DFT results

Crystal	Symmetry	Case	Functional	Remark	Mean atomic volume [Å³ per atom]	measured
CaMg5SnGeO2	Amm2, #38	-	GGA-PBEsol	-	16.6	-
CsPbI2Br	Pmmm, #47	started as P21/m	PET-OMat-S+D3(BJ) (machine-learned potential)	-	44.8	CsPbI2Br (P21/m): volume = 48.16 Å³/atom (295 K, diffraction)
Ni3Cu	Cmmm, #65	-	LDA	-	10.3	-
NdCo2Si3	I4/mmm, #139	-	GGA-PBE	-	15.8	-
Cu4In3Sn	Pmm2	-	GGA-PBEsol	-	17.6	-
AuCoSn2	P3m1, #156	+0.5% biaxial strain in the (0001) plane	GGA-PBEsol	-	19.1	-
CoPdNi2Ge4	Pm, #6	-	PET-OMat-S (machine-learned potential)	-	14.3	-
SiTe2	I-42d, #122	-	revPBE	-	37.7	-
FePtPd	P3m1, #156	-	PET-OMat-S (machine-learned potential)	not the ground state	14.5	-
Ni3Fe	C2/m, #12	-	GGA-PBE	-	11.1	Ni3Fe (Pm-3m): volume = 11.14 Å³/atom (diffraction)
BaPbZr2O6	P4/mmm, #123	-1.5% uniaxial strain along [110]	revPBE	-	15.1	-
ordered Ge1.5Si1.5N4	R3, #146	-	LDA	-	10.3	-
RuCoSi4	R-3m, #166	-	GGA-PBEsol	-	13.6	-
Cd2HgSeTe2	I-4m2, #119	-	GGA-PBEsol	-	32.3	-
CoCu2	Fm-3m, #225	-	PET-OMat-S (machine-learned potential)	-	13.8	-
Pt3Au	Pm-3m, #221	-	AM05	-	15.3	-
TiNi15Al4	P4/mmm, #123	-	GGA-PBE	-	11.3	-
Sr4As2O	I4/mmm, #139	-	GGA-PBE	-	28.0	-
Ti2GeSiO8	C2/m, #12	-	rigid-ion Morse (force field)	-	9.6	-
Li4AgF5	C2/m, #12	+1.5% biaxial strain in the (001) plane	GGA-PBE	-	10.7	-
AuSb2	Pa-3, #205	-	revTPSS	-	24.7	volume = 24.60 Å³/atom (diffraction)
cubic HfO2	Fm-3m	-	GGA-PBE	-	10.9	volume = 11.15 Å³/atom (diffraction)
wolframite-type ScNbO4	P2/c, #13	+2% biaxial strain in the (001) plane	GGA-PBEsol	-	11.8	-
NbW2MoS8	Pmm2, #25	-	rev-vdW-DF2	-	18.2	-
ordered GeSe0.375Te0.625	Cm, #8	+3% biaxial strain in the (001) plane	r²SCAN	-	27.3	-
HfSi2O6	C222, #21	-	GGA-PBE	-	17.2	-
Ti2W5	Fmmm, #69	+1% uniaxial strain along [100]	EAM (force field)	-	16.4	-
MgAl2CGe	P3m1, #156	+2.4% uniaxial strain along [0001]	PET-OMat-S (machine-learned potential)	-	15.8	-
cubic RbPbBr3	Pm-3m, #221	-	PET-OMat-S (machine-learned potential)	-	42.8	-
Hf5TiN6	P-3m1	-	GGA-PBE	-	11.4	-
Ga2NAs	R3m, #160	-	GGA-PBEsol	-	16.7	-
SrPbZrSnO6	I-4, #82	-	MACE-MPA-0 (machine-learned potential)	-	14.2	-